DFT results

Li2PtBr6 [Fm-3m] was studied in DFT-PBEsol, where its enthalpy of formation equals -0.82 eV/atom.
wurtzite lithium chloride was studied in rev-vdW-DF2, where its ΔE relative to the B1 phase equals 25.41 meV per atom.
Within PET-OMat-S (machine-learned potential), MgRh6Cu [C2/m] is found to have an enthalpy of formation of -0.09 eV/atom.
Within TASK, B2PAs [I-42d] (ε_[001] = -0.8%, uniaxial) is found to have a calculated smallest direct gap of 1.537 eV.
Within DFT (LDA), HfRuGe [Ima2] (remark: doubtful: it includes the strain energy of another functional's geometry) is found to have an enthalpy of formation of -0.80 eV/atom.
CoAu2Al2 [I4/mmm] was studied in EAM (force field), where its C44 equals 32.06 GPa, its Poisson's ratio (Hill) equals 0.382, its polycrystalline P-wave velocity equals 3.753 km s⁻¹, its transverse acoustic velocity v_T in polycrystalline form equals 1.642 km s⁻¹ and its elastic Debye temperature θ_D equals 220.0 K.
Within PET-OMat-S (machine-learned potential), Bi [Im-3m] is found to have an atomic volume of 32.5 Å³/atom. As measured, Bi (R-3m) has a volume of 34.99 Å³/atom (4 K, diffraction).
Within DFT-PBEsol, NbRh7 [Fm-3m] is found to have a DOS near E_F (about ±0.2 eV) of 1.036 states/eV per atom.